When CV2 (Pbcn) is measured, the volume is 10.99 Å³/atom (diffraction). At the AM05 level, CV₂ (space group P3̄m1) shows a volume of 10.6 Å³ per atom.
According to GGA-PBEsol, Zn4SeTe3 (space group P-4m2) has a volume of 26.5 Å³ per atom.
According to HSE, NiCu₂Al (space group I4/mmm) has a volume of 11.9 Å³ per atom.
At the HSE06+D3(BJ) level, Nb₂CdCl₆ (space group C2/m) shows a volume of 20.5 Å³ per atom.
At the r²SCAN level, Ta₂Nb₂VN₅ (space group P6̄m2) shows a volume of 10.4 Å³ per atom.
At the HSE level, V₄CoZn (space group P4/mmm) shows a volume of 12.7 Å³ per atom.
At the r²SCAN level, BaSrS₂O₈ (space group R3̄) (at 15 GPa) shows a volume of 12.1 Å³ per atom.
According to r²SCAN+rVV10, Ta₅VC₆ (space group P3̄m1) has a volume of 10.7 Å³ per atom.